Simulation summary

We ran LDA on Y3Ti3Al2C2 in P4mm (+4.5% biaxial strain in the (100) plane, other dimensions held) and found that its density of electronic states g(E) within roughly 0.2 eV on either side of the Fermi level is 0.808 states/eV per atom.
In the lab, CdS (F-43m) shows a highest zone-centre phonon of 246 cm⁻¹ (film, 4.1 nm, 100 K, in situ resonant Raman). When zinc-blende CdS in F-43m is calculated with MS2 (remark: without LO-TO splitting), the highest-frequency Γ mode without LO–TO splitting is 232 cm-1.
We ran MACE-MPA-0 (machine-learned potential) on double perovskite barium magnesium tungstate (-1.5% uniaxial strain along [001]) and found that its frequency of the lowest Γ-point optical mode (negative values denote imaginary frequencies) is 112.4 cm-1.
When SrAl2ZrO6 in No. 123 (at 8 GPa) is calculated with PBE, the m_h* (harmonic average over directions) is 0.780 m₀.
When Sr2BiTaO6 in No. 38 (+1% biaxial strain in the (010) plane) is calculated with WC, the strain-induced change in total energy is 0.974 meV atom⁻¹ and the average in-plane stress (tensile positive) is 0.918 GPa.
We ran PW91 on PdNi4 in No. 166 (no spin) and found that its density of electronic states g(E) within roughly 0.2 eV on either side of the Fermi level is 2.751 states/eV per atom.
When full-Heusler MnCo2Sb is calculated with r2SCAN, the bulk modulus B_0 is 182 GPa.
In experiments on CoTe2 (Pnnm), the volume is 21.60 Å³/atom (diffraction). When pyrite-type cobalt ditelluride is calculated with PBE, the mean atomic volume is 21 Å^3/atom.
We ran r2SCAN on TaSi2C3 in No. 156 (+1% biaxial strain in the (0001) plane) and found that its density of electronic states g(E) within roughly 0.2 eV on either side of the Fermi level is 0.325 states/eV per atom.
In the lab, unstrained TiO2 (phase not stated) shows a density of 4.24 g/cm³ (ceramic, true density). When titanium(IV) oxide (TiO2) in No. 181 (-2% biaxial strain in the (0001) plane) is calculated with PBEsol, the a is 5.594 Å, the length of lattice vector c is 6.434 Å, the ρ_calc is 2.281 g/cc, the mean NN distance is 1.803 Å, the shortest O–neighbor distance in the first coordination shell is 1.803 Å and the longest O bond length in the first coordination shell is 1.803 Å.
We ran PBE on In4SbBi3 in No. 38 (-0.8% uniaxial strain along [010]) and found that its density of electronic states g(E) within roughly 0.2 eV on either side of the Fermi level is 0.278 states/eV per atom.
When Ag2InScO4 in P-3m1 is calculated with HSEsol, the computed minimum direct band gap is 3.118 eV.